{"formula": "zirconium titanate (ZrTiO4)", "sg": "P-4m2", "case": "under an applied pressure of 8 GPa", "xc": "PBE0", "theoretical band gap Eg [eV]": 4.63, "experiment": "ZrTiO4 (alloy, Pbcn) at ambient pressure: band gap 3.65 eV (diffuse reflectance at room temperature)"}
{"formula": "Au2Cu2BiSb", "sg": "I4mm", "xc": "GGA-PBE", "theoretical band gap Eg [eV]": 0.00}
{"formula": "ZrTiS4", "sg": "P-4m2", "case": "under an applied pressure of 12 GPa", "xc": "DFT-LDA", "theoretical band gap Eg [eV]": 0.00}
{"formula": "In3GaP3As", "sg": "Pmm2", "case": "under biaxial strain of -2.4% in the (001) plane", "xc": "HSE06@PBE", "theoretical band gap Eg [eV]": 1.19}
{"formula": "TeMoO6", "sg": "P4/mbm", "xc": "HSEsol", "theoretical band gap Eg [eV]": 1.26}
{"formula": "Mn3Sn", "sg": "P63/mmc", "case": "spin-paired calculation", "xc": "revTPSS", "theoretical band gap Eg [eV]": 0.00}
{"formula": "Cs2LiBiBr6", "sg": "P4/mmm", "case": "on the lattice of Cs2LiBiI6", "xc": "HSE06@PBE", "theoretical band gap Eg [eV]": 2.01}
{"formula": "ThCo2Sn2", "sg": "P4/nmm", "case": "spin-paired calculation", "xc": "GGA-PBEsol", "theoretical band gap Eg [eV]": 0.00}